Simulation summary

Formula; Symmetry; Case; Functional; Remark; Result; measured
NbW3Se8; Pmm2; -; rSCAN; doubtful: it includes the strain energy of another functional's geometry; energy of formation -0.71 eV/atom; -
MoSSe; P-3m1; sheet, 1 layer; PBE+D3(BJ); doubtful; electron affinity 3.56 eV; -
trigonal In₈AsP₃Sb₄; P3m1; -; PBE+D3(BJ); doubtful: it includes the strain energy of another functional's geometry; energy of formation -0.07 eV/atom; -
trigonal Sn₃SiGe₄; P3m1; -; DFT (LDA); -; density of states within about 0.4 eV of the Fermi level 0.091 states/eV per atom; -
orthorhombic VAsO₅; Pmn2₁; Mo atom occupying an As lattice site, substitution level 1/4; PBE+D3(BJ); -; "lattice constant a 3.579 Å; lattice constant b 4.361 Å; lattice constant c 11.50 Å; mean distance from the doped site to its 5 nearest neighbours 1.910 Å; change in volume per atom -2.422 %"; -
hexagonal InTiZrC; P6̄m2; neutral In vacancy defect (next to 6 In and 6 Zr), 32-site supercell; DFT-PBEsol; -; density of states within about 0.4 eV of the Fermi level 0.452 states/eV per atom; -
rhombohedral CdZnGeSiO₆; R3; -; MACE-MPA-0 (machine-learned potential); -; bulk modulus 84 GPa; -
bcc In (001); -; film thickness 5.6 Å; DFT-r2SCAN; -; surface energy 0.45 J/m2; In (I4/mmm): mean surface energy 0.63 J/m² (generally measured just below the melting point)
γ-Mg₂GeO₄; -; neutral Mg vacancy defect, 28-atom supercell, elemental reference states; DFT-r2SCAN; -; defect formation energy 9.46 eV; -
hexagonal V₃Nb₂TaN₆; P6̄m2; -; DFT-r2SCAN; -; density of states within about 0.4 eV of the Fermi level 0.148 states/eV per atom; -
orthorhombic Si₆CGe₅; Pmm2; In atom occupying a Si lattice site (site 2 of 4), substitution level 1/12; DFT-PBE; -; "lattice constant a 3.863 Å; lattice constant b 11.49 Å; lattice constant c 5.483 Å; mean distance from the doped site to its 4 nearest neighbours 2.539 Å; change in volume per atom 2.788 %"; -
Mg2SSe; R3m; (11-20) surface, 10.3 Å film; MACE-MPA-0 (machine-learned potential); -; surface energy 0.49 J/m2; -
L10 CoNi; P4/mmm; -; DFT-PBEsol; -; "lattice constant a 2.427 Å; lattice constant c 3.531 Å; density 9.393 g/cm³; mean distance to the nearest neighbour 2.427 Å; shortest distance between two atoms 2.427 Å"; -
orthorhombic Th₂SiGe; Pmc2₁; -; r²SCAN+SOC; doubtful: it includes the strain energy of another functional's geometry; energy of formation -0.77 eV/atom; -
monoclinic AlIn₄As₂Sb₃ (010); Cm; film thickness 8.9 Å; PET-MAD-S 1.6 (machine-learned potential); -; surface energy 0.52 J/m2; -
2H-TaS₂; P6₃/mmc; 2D sheet, 2 monolayers; PBE+D3(BJ); -; work function 5.93 eV; TaS2 (P63/mmc): work function 5.6 eV
monoclinic In₄NPAs₂ (010); Cm; film thickness 4.1 Å; DFT-PBE; -; electron affinity 3.76 eV; -
hexagonal MoZrP₂ (112̄0); P6̄m2; film thickness 8.2 Å; PET-OMAD-S (machine-learned potential); -; surface energy 2.19 J/m2; -
Ag3Cd; P63/mmc; (0001) surface, 4.8 Å film; revPBE; -; calculated band gap 0.00 eV; -
CdCuAsBr; -; neutral Cu vacancy defect in a sheet, 36-atom supercell, elemental reference states; DFT-r2SCAN; doubtful: it includes the strain energy of another functional's geometry; defect formation energy 0.40 eV; -
tetragonal HfTiCN; I4̄m2; vanadium atom occupying a Ti lattice site, substitution level 1/8; DFT-r2SCAN; -; "lattice constant a 4.439 Å; lattice constant c 8.910 Å; mean distance from the doped site to its 6 nearest neighbours 2.227 Å; change in volume per atom -0.475 %"; -
trigonal Si₂CGe (112̄0); P3m1; film thickness 3.4 Å; DFT-PBEsol; -; surface energy 0.52 J/m2; -
SiSn; R-3m; -; DFT-PBEsol; -; "lattice constant a 4.178 Å; lattice constant c 21.20 Å"; -
PtCoO2; R-3m; (11-20) surface, 7.1 Å film; DFT-PBE; -; density of states within about 0.2 eV of the Fermi level 0.582 states/eV per atom; -